Simulation summary

[revTPSS] HfSi2GeO8 (#35): calculated smallest valence-to-conduction band gap at the same k-point = 2.900 eV
[MN15-L] Al3P2As (I-4m2) (remark: doubtful): me* = 0.33 m_e
[optB88-vdW] AlGaIn2P3Sb (#8), +2% biaxial strain in the (001) plane: E(ε) − E(0) = 5.416 meV/atom, mean biaxial stress (tension positive) = 1.660 GPa
[PBEsol] MgY2Ag (P4mm): orientation-averaged ρλ product = 11.98 10⁻¹⁶ Ω m², ρ0λ within the basal plane = 10.74 10⁻¹⁶ Ω m², ρ × λ parallel to the c axis = 15.56 10⁻¹⁶ Ω m², Hill-averaged Poisson ratio = 0.332, polycrystalline longitudinal sound velocity = 3.870 km s⁻¹, speed of sound (shear waves, polycrystal) = 1.940 km s⁻¹
[r2SCAN] VTaNb (P3m1): ρ0λ within the basal plane = 6.023 10⁻¹⁶ Ω m², ρ × λ parallel to the c axis = 5.655 10⁻¹⁶ Ω m²
[PBEsol] Al3ZnLa (#119): density of states within about 0.2 eV of the Fermi energy = 0.295 states/eV per atom, Voigt–Reuss–Hill shear modulus = 36.32 GPa, modulus of elasticity (Hill average) = 93.87 GPa, elastic stiffness constant C11 = 122.2 GPa, elastic stiffness constant C12 = 35.50 GPa, elastic stiffness constant C13 = 58.91 GPa
[r2SCAN] ordered SrSe0.8Te0.2 (#71), +3.6% uniaxial strain along [001], other dimensions held: ⟨dNN⟩ = 3.180 angstrom, smallest first-neighbour distance of tellurium = 3.189 angstrom, maximum first-shell bond length around tellurium = 3.355 angstrom
[r2SCAN] SiO2 (silica) (#40): volume per atom = 15.2 A^3/atom; vs expt.: SiO2 (P3221): volume = 12.56 Å³/atom (diffraction)
[PBEsol] Zn7MgSSe7 (#156): compression modulus = 63 GPa
[HSE06] ordered PbSe0.2Te0.8 (#12), +3% biaxial strain in the (010) plane: volume per atom = 34.8 A^3/atom
[r2SCAN] AlNi6Zr (#123), -1.5% biaxial strain in the (110) plane (remark: without LO-TO splitting): highest phonon wavenumber at q = 0 (without LO–TO splitting) = 353 cm⁻¹
[AM05] ZnNbTi2 (#65): density of states within about 0.4 eV of the Fermi energy = 1.196 states/eV per atom
[HSE06] ordered NbGa0.5Al1.5 (#166): wavenumber of the lowest-lying optical phonon at the Brillouin zone centre (negative if imaginary) = 93.70 cm⁻¹
[r2SCAN+rVV10] Cd7S3Te4 (Imm2): calculated smallest valence-to-conduction band gap at the same k-point = 0.599 eV
[r2SCANh] AlGa2InAs4 (#25), -0.8% biaxial strain in the (001) plane: calculated VBM–CBM gap = 1.40 eV
[r2SCAN] Pt2Zr2GeSi (#160): calculated VBM–CBM gap = 1.42 eV
[MS1] Ag4SrBaGe2Si2 (#38): density of states within about 0.4 eV of the Fermi energy = 0.336 states/eV per atom
[PBEsol] GaInSc4C2 (#187): density of states within about 0.2 eV of the Fermi energy = 0.594 states/eV per atom, Voigt–Reuss–Hill shear modulus = 57.03 GPa, modulus of elasticity (Hill average) = 141.7 GPa, elastic stiffness constant C11 = 186.0 GPa, elastic stiffness constant C12 = 63.52 GPa, elastic stiffness constant C13 = 35.13 GPa
[r2SCAN] InCsS2 (#166): static εr = 13.2
[LDA] InAl3P3As (P3m1): formation energy per atom = -0.47 eV/atom
[r2SCAN] tetragonal STO (#140), +2% uniaxial strain along [100]: lattice constant c = 7.783 angstrom, theoretical density = 5.058 g cm⁻³, ⟨dNN⟩ = 2.109 angstrom, smallest first-neighbour distance of strontium = 2.718 angstrom, maximum first-shell bond length around strontium = 2.817 angstrom, ⟨ε⊥⟩ = -0.440 %; vs expt.: unstrained SrTiO3 (I4/mcm): a = 5.511, c = 7.796 Å (diffraction); unstrained SrTiO3 (cubic, Pm-3m): density = 5.15 g/cm³
[LDA] monoclinic wolframite-type copper tungstate (#13) (remark: not the ground state): net spin moment = 0.13 Bohr magnetons per atom
[PBEsol] chalcopyrite magnesium silicon phosphide (#122): compression modulus = 76 GPa
[r2SCAN+D3(BJ)-ATM] Sb4S3SeTe2 (#160) (remark: doubtful: the gap is so narrow that the bands may be inverted): mh* (harmonic average over directions) = 0.300 m_e
[PBEsol] AgCuIn2S2Te2 (C2): wavenumber of the lowest-lying optical phonon at the Brillouin zone centre (negative if imaginary) = 37.32 cm⁻¹
[r2SCAN] NbSnK2O6 (#225): formation energy per atom = -2.15 eV/atom
[HISS] CuMo (#194): volume per atom = 14.8 A^3/atom
[LDA] ZrHfCo4Si4 (#65): calculated VBM–CBM gap = 0.00 eV
[PBEsol] InO (I4/mmm): theoretical density = 6.034 g cm⁻³, ⟨dNN⟩ = 2.188 angstrom, a = 3.900 angstrom, lattice constant c = 9.467 angstrom, mean distance between the indium site and the 4 closest atoms = 2.188 angstrom
[PBEsol] Al2In5P4As3 (#160) (remark: without LO-TO splitting): highest phonon wavenumber at q = 0 (without LO–TO splitting) = 428 cm⁻¹
[DD-r2SCANH] GaYRb2Br6 (#148): calculated smallest valence-to-conduction band gap at the same k-point = 5.418 eV
[r2SCAN] TaPdGe2 (P4/nmm): resistivity ρ at 300 K = 65.8 uOhm cm